DFT results

| Formula | Symmetry | Functional | Result | experimental value |
|---|---|---|---|---|
| FeO | P42/mmc | HSE06 | theoretical smallest direct band-gap energy Eg,dir 1.79 eV; density 4.93 g cm⁻³ | FeO (wüstite, NaCl type, Fm-3m): density 5.7 g/cm³ (iron-deficient Fe1-xO) |
| orthorhombic CdHf₂O₅ | Cmcm, No. 63 | HSE06 | theoretical smallest direct band-gap energy Eg,dir 4.97 eV; theoretical SOC-corrected band gap 4.93 eV | - |
| trigonal AgGaS₂ | P3m1, No. 156 | HSE06 | theoretical smallest direct band-gap energy Eg,dir 2.10 eV | AgGaS2 (chalcopyrite, I-42d): band gap 2.64 eV (298 K, direct) |
| monoclinic C₁₈H₁₆N₄S₂ | P2₁/c, No. 14 | HSE06+D3 | theoretical smallest direct band-gap energy Eg,dir 1.57 eV; density 1.43 g cm⁻³; ΔE vs. competing phases 326 meV/atom | - |
| rhombohedral InCrO₃ | R3c, No. 161 | HSE06 | theoretical smallest direct band-gap energy Eg,dir 3.70 eV; theoretical SOC-corrected band gap 3.55 eV | - |
| HfTeSe4 | Cmc21 | r2SCAN+rVV10 | theoretical smallest direct band-gap energy Eg,dir 0.49 eV | - |
| BiInO3 | Pna21 | r2SCANh | theoretical smallest direct band-gap energy Eg,dir 4.33 eV; density 8.79 g cm⁻³ | - |
| orthorhombic SrGePN₃ | Pna2₁, No. 33 | r2SCAN+rVV10 | theoretical smallest direct band-gap energy Eg,dir 2.24 eV | - |
| trigonal BaCa₂O₃ | P3, No. 143 | r2SCAN | theoretical smallest direct band-gap energy Eg,dir 2.36 eV | - |
| tetragonal ScIn₃S₆ | I-4m2, No. 119 | r2SCAN+rVV10 | theoretical smallest direct band-gap energy Eg,dir 1.79 eV | - |
| NiAl2TiO6 | R3 | r2SCAN+U | theoretical smallest direct band-gap energy Eg,dir 3.34 eV | - |
| AgAt | F-43m | HSE06 | theoretical smallest direct band-gap energy Eg,dir 1.43 eV | - |
| trigonal Cs3Sb2Br9 | P-3m1 | HSE06 | theoretical smallest direct band-gap energy Eg,dir 2.59 eV; density 4.03 g cm⁻³ | optical gap 2.66 eV (powder, exciton absorption peak) |
| KSbO2 | C2/c | HSE06 | theoretical smallest direct band-gap energy Eg,dir 2.83 eV | - |
| monoclinic LiCu₃Ti₂O₆ | C2/m, No. 12 | HSE06 | theoretical smallest direct band-gap energy Eg,dir 2.54 eV | - |
| monoclinic Cu₄Fe₂O₅ | Pc, No. 7 | r2SCANh | theoretical smallest direct band-gap energy Eg,dir 0.90 eV; density 4.86 g cm⁻³; ΔE vs. competing phases 96 meV/atom | - |